Computed values

Co₃Li₂O₈Ta (R3̄m, rhombohedral) | DFT-PBEsol | a: 5.770 Å | unit cell dimension c: 13.87 Å | ρ_calc: 6.225 g/cm^3 | average nearest-neighbour interatomic distance: 1.907 Å
EuLiPb (P6₃mc, hexagonal) | PBE+U | a: 10.09 Å | unit cell dimension c: 7.876 Å
GeBiInTe4 (I-4m2), at 8 GPa | DFT-PBE | a: 5.887 Å | unit cell dimension c: 11.43 Å | ρ_calc: 7.602 g/cm^3 | average nearest-neighbour interatomic distance: 2.857 Å | shortest In–neighbor distance in the first coordination shell: 2.946 Å | maximum distance from In to its first-shell neighbors: 2.969 Å
Ba2VSi2O8 (P4bm) | PBE+U | a: 8.592 Å | unit cell dimension c: 5.302 Å; vs experimental value: a = 8.483, c = 5.25 Å (diffraction)